Calculated properties

Q: What does HSE06 give for monoclinic Cl2 F1 Rb1 Sn1 in Cm, No. 8?
A: The theoretical E<sub>g</sub>^dir is 5.05 eV.

Task: estimate the PBEsol result for SbAsO4 in P21/m.
Answer: theoretical E<sub>g</sub>^dir 3.37 eV

Q: What does HSE06 give for RbMg2BiTe in I4mm?
A: The theoretical E<sub>g</sub>^dir is 2.03 eV.

Task: estimate the r2SCAN result for monoclinic Al1 Na1 S1 Se1 in C2/c, No. 15.
Answer: theoretical E<sub>g</sub>^dir 3.41 eV

Task: estimate the HSE06 result for CdAl2Se4 in Fd-3m.
Answer: theoretical E<sub>g</sub>^dir 2.44 eV
Experimentally, CdAl2Se4 (I-4) has a band gap of 2.95 eV (single crystal, 295 K, transmittance and reflectance).

Task: estimate the r2SCAN+rVV10 result for triclinic Cl1 O6 Ta1 Te2 in P-1, No. 2.
Answer: theoretical E<sub>g</sub>^dir 3.33 eV

Q: What does HSE06 give for Bi(C2O4)(OH) in Pnma?
A: The theoretical E<sub>g</sub>^dir is 4.52 eV, the bandgap calculated with spin–orbit coupling (SOC) is 4.02 eV, the ρ is 4.76 g/cc and the decomposition energy ΔE<sub>d</sub> (compound minus competing phases) is 69 meV/atom.

Task: estimate the HSE06 result for tetragonal Ge1 Mg1 Se4 Zn1 in I-4, No. 82.
Answer: theoretical E<sub>g</sub>^dir 2.89 eV

Task: estimate the HSE06 result for monoclinic F4 S3 Sb2 Si1 in C2, No. 5.
Answer: theoretical E<sub>g</sub>^dir 3.17 eV

Task: estimate the HSE06 result for monoclinic Br6 Hg3 Te2 Zr1 in P2<sub>1</sub>/c, No. 14.
Answer: theoretical E<sub>g</sub>^dir 3.19 eV

Task: estimate the HSE06 result for orthorhombic F1 O1 Sc1 in Pmmn, No. 59.
Answer: theoretical E<sub>g</sub>^dir 6.56 eV

Q: What does HSE06+D3 give for rhombohedral In2 Mg1 Se4 in R-3m, No. 166?
A: The theoretical E<sub>g</sub>^dir is 1.39 eV, the ρ is 5.19 g/cc and the decomposition energy ΔE<sub>d</sub> (compound minus competing phases) is -7 meV/atom.

Task: estimate the r2SCAN result for NaCu3O2 in R-3m.
Answer: theoretical E<sub>g</sub>^dir 1.51 eV

Q: What does HSE06 give for alpha-BiB<sub>3</sub>O<sub>6</sub>?
A: The theoretical E<sub>g</sub>^dir is 5.81 eV, the bandgap calculated with spin–orbit coupling (SOC) is 4.94 eV, the ρ is 4.73 g/cc and the decomposition energy ΔE<sub>d</sub> (compound minus competing phases) is -3 meV/atom.
In the lab, it shows a band gap of 4.55 eV (single crystal) and a density of 4.9 g/cm³.

Task: estimate the HSE06 result for orthorhombic As2 Ba2 Cd1 in Cmc2<sub>1</sub>, No. 36.
Answer: theoretical E<sub>g</sub>^dir 1.03 eV, ρ 5.44 g/cc and decomposition energy ΔE<sub>d</sub> (compound minus competing phases) -75 meV/atom

Task: estimate the HSE06 result for PbICl in Pnma.
Answer: theoretical E<sub>g</sub>^dir 3.59 eV

Q: What does HSE06 give for monoclinic Al1 Nb1 O7 Y2 in Cm, No. 8?
A: The theoretical E<sub>g</sub>^dir is 5.81 eV.

Task: estimate the HSE06+D3 result for triclinic Cl14 Po3 Zr3 in P-1, No. 2.
Answer: theoretical E<sub>g</sub>^dir 1.92 eV, ρ 4.07 g/cc and decomposition energy ΔE<sub>d</sub> (compound minus competing phases) 26 meV/atom

Task: estimate the r2SCAN result for tetragonal Be1 Ca1 Mg1 N2 in I4mm, No. 107.
Answer: theoretical E<sub>g</sub>^dir 1.21 eV

Task: estimate the HSE06 result for sillimanite (Al<sub>2</sub>SiO<sub>5</sub>).
Answer: theoretical E<sub>g</sub>^dir 7.24 eV, ρ 3.24 g/cc and decomposition energy ΔE<sub>d</sub> (compound minus competing phases) 9 meV/atom
In the lab, it shows a band gap of 9.1 eV (single crystal, XPS valence edge plus core-level electron energy loss onset) and a density of 3.24 g/cm³ (sillimanite, calculated from unit cell).

Q: What does r2SCAN+rVV10 give for tetragonal C2 K1 Ni1 in P4/mmm, No. 123?
A: The theoretical E<sub>g</sub>^dir is 0.63 eV.

Task: estimate the r2SCAN+rVV10 result for monoclinic Br2 Ge3 Se2 in Cm, No. 8.
Answer: theoretical E<sub>g</sub>^dir 1.02 eV

Task: estimate the HSE06 result for Hg2TaOF5 in Amm2.
Answer: theoretical E<sub>g</sub>^dir 4.08 eV

Q: What does HSE06 give for monoclinic Mo1 O8 V2 in Cm, No. 8?
A: The theoretical E<sub>g</sub>^dir is 2.74 eV.